First-principles data

Calculations on monoclinic ordered Sn0.5Si2Ge1.5C [Cm, No. 8] (uniaxial strain ∥ [001]: +2%) with GFN1-xTB (tight binding) yield a calculated E_gap of 0.00 eV. With PET-OMat-S+D3(BJ) (machine-learned potential), we obtain for MgHgSe2 [Pm] (+0.5% biaxial strain in the (001) plane) a strain energy per atom of 0.320 meV per atom and an average in-plane stress (tensile positive) of 0.368 GPa. Calculations on rhombohedral BiSbSe2Te [R3m, No. 160] with revPBE+D3 yield a volume of 29.5 A^3/atom. Calculations on orthorhombic GeSi5 [Pmma, No. 51] (uniaxial strain ∥ [010]: -1.6%) with DFT (PBE) yield a direction-averaged hole mass mh (harmonic mean) of 0.199 m₀, a strain energy per atom of 2.596 meV per atom and a uniaxial stress σ (positive in tension) of -2.525 GPa. With DFT (PBE), we obtain for tetragonal NbRuCoAl [P4mm, No. 99] (uniaxial strain ∥ [001]: -1%) a volume of 14.0 A^3/atom. Calculations on KBSi2O6 [P212121] (+1.5% uniaxial strain along [001]) with PET-OMat-S+D3(BJ) (machine-learned potential) yield a volume of 12.5 A^3/atom. In experiments on unstrained KBSi2O6 (P212121), the volume is 12.23 Å³/atom (diffraction). Calculations on tetragonal ordered AlP0.6As0.4 [I-4m2, No. 119] with GFN1-xTB (tight binding) yield a polycrystalline shear modulus in the Voigt-Reuss-Hill approximation of 33.71 GPa, a VRH-averaged elastic modulus E of 86.93 GPa, a single-crystal elastic constant C11 of 121.8 GPa, a single-crystal elastic constant C12 of 30.02 GPa, a single-crystal elastic constant C13 of 54.34 GPa and a single-crystal elastic constant C33 of 98.41 GPa. Calculations on orthorhombic ordered Sr0.5Ca0.5HfO3 [Imm2, No. 44] with SevenNet-l3i5+D3(BJ) (machine-learned potential) yield a volume of 13.3 A^3/atom. With r2SCAN meta-GGA, we obtain for MgO [Fm-3m] a direction-averaged hole mass mh (harmonic mean) of 0.903 m₀. With WC, we obtain for monoclinic Sc3In2AlN6 [C2/m, No. 12] a calculated E_gap of 1.11 eV. With r2SCAN meta-GGA, we obtain for an isolated sheet of SnSeTe (isotropic in-plane strain of +1.2%) (remark: without LO-TO splitting) a highest-frequency Γ mode without LO–TO splitting of 225 cm^-1. With DFT (PBE), we obtain for orthorhombic YCoCu [Imma, No. 74] a volume of 16.1 A^3/atom. With DFT (PBE), we obtain for 3C-carborundum [F-43m, No. 216] (under an applied pressure of 7.5 GPa) a lattice parameter along the a axis of 4.331 Å, a mass per unit volume of 3.278 g cm⁻³, a mean nearest-neighbour distance of 1.875 Å, a shortest bond length from C to its first coordination sphere of 1.875 Å, a longest center-to-vertex distance in the C coordination polyhedron of 1.875 Å and a change in cell volume of -3.262 %. As measured, SiC (zincblende, F-43m) at ambient pressure has a density of 3.17 g/cm³ (300 K). As measured, SiC (β, F-43m) at ambient pressure has a = 4.358 Å. With PET-MAD-S 1.6 (machine-learned potential), we obtain for ZrVSi2 [Pmmm] (on the lattice of TiVSi2) a K0 of 194 GPa. With MACE-MPA-0 (machine-learned potential), we obtain for tetragonal ordered In0.5Al0.5Sb [P-4m2, No. 115] (remark: without LO-TO splitting) a highest-frequency Γ mode without LO–TO splitting of 280 cm^-1. Calculations on germanium-III with GFN1-xTB (tight binding) yield a volume of 22.4 A^3/atom. In experiments on it, the volume is 20.45 Å³/atom (diffraction). With PET-OMat-S (machine-learned potential), we obtain for rhombohedral Cs4HfSnCl12 [R-3m, No. 166] ((10-10) in-plane biaxial strain of +3%) a volume of 35.9 A^3/atom. With RPBE, we obtain for cubic Ag3CdNiSe4 [P-43m, No. 215] ((110)-layered antiferromagnetic order) a volume of 26.3 A^3/atom. With DFT-LDA, we obtain for galena (PbS) [Fm-3m] (-0.5% biaxial strain in the (001) plane) (remark: without LO-TO splitting) a highest-frequency Γ mode without LO–TO splitting of 70 cm^-1. In experiments on unstrained PbS (Fm-3m), the highest zone-centre phonon is 65 cm⁻¹ (at 300 K). Calculations on orthorhombic ScNbSn2 [Pmn2_1, No. 31] with PET-OMat-S (machine-learned potential) yield a polycrystalline shear modulus in the Voigt-Reuss-Hill approximation of 33.35 GPa and a VRH-averaged elastic modulus E of 89.19 GPa. With PBE+D3, we obtain for 1T-SnSe2 [P-3m1] a volume of 26.9 A^3/atom. Experimentally, it has a volume of 25.74 Å³/atom (diffraction). Calculations on monoclinic MoSeO4 [P2/m, No. 10] with PET-OMat-S (machine-learned potential) yield a volume of 12.0 A^3/atom. With rev-vdW-DF2, we obtain for rhombohedral chromium trichloride a maximum local spin moment of 2.842 μ_B. As measured, it has an ordered moment of 2.86 μB (for Cr, at 5.5 K, by neutron diffraction, on a single crystal). Calculations on tetragonal RhPtCu2 [P4/mmm, No. 123] with DFT (PBEsol) yield a N(E) within ~0.2 eV of EF of 1.392 states/eV per atom, an average electron speed at the Fermi level of 2.590 10⁵ m/s, a DOS spin polarization near EF of -23.84 %, a maximum local spin moment of 0.541 μ_B, an unscreened plasma energy averaged over polarisation directions of 5.838 eV and a Drude plasma frequency for light polarized in the basal plane of 5.787 eV.